formula  space group  system  theory  theoretical min. direct gap [eV]  expt.
BaSrCdPBi  Cmc2_1, No. 36  (100) facet, 9.2 Å film  HISS  0.979  -
strontium osmium oxide SrOs2O6  P-31m, No. 162  (10-11) facet, 10.2 Å film  HISS+SOC  0.323  -
CaZnO2  P3121  -  PBEsol+D3(BJ)  2.485  -
Ga2Al2NP3  P3m1, No. 156  (11-20) facet, 5.5 Å film  PBEsol  1.253  -
barium triselenide (BaSe3)  Cmcm, No. 63  (001) facet, 14.6 Å film  r2SCAN+D4  0.681  bulk BaSe3 (P-421m): smallest direct gap = 1.7 eV (powder, optical absorption edge)
BaAgSbSe3  P2_1/m, No. 11  (010) facet, 8.5 Å film  HLE17  1.552  -
AsSe2  C2/m, No. 12  freestanding sheet, 5 layers  vdW-DF2  0.970  -
indium fluoride In2F3  C2/m, No. 12  (010) facet, 8.6 Å film  PBEsol  1.720  -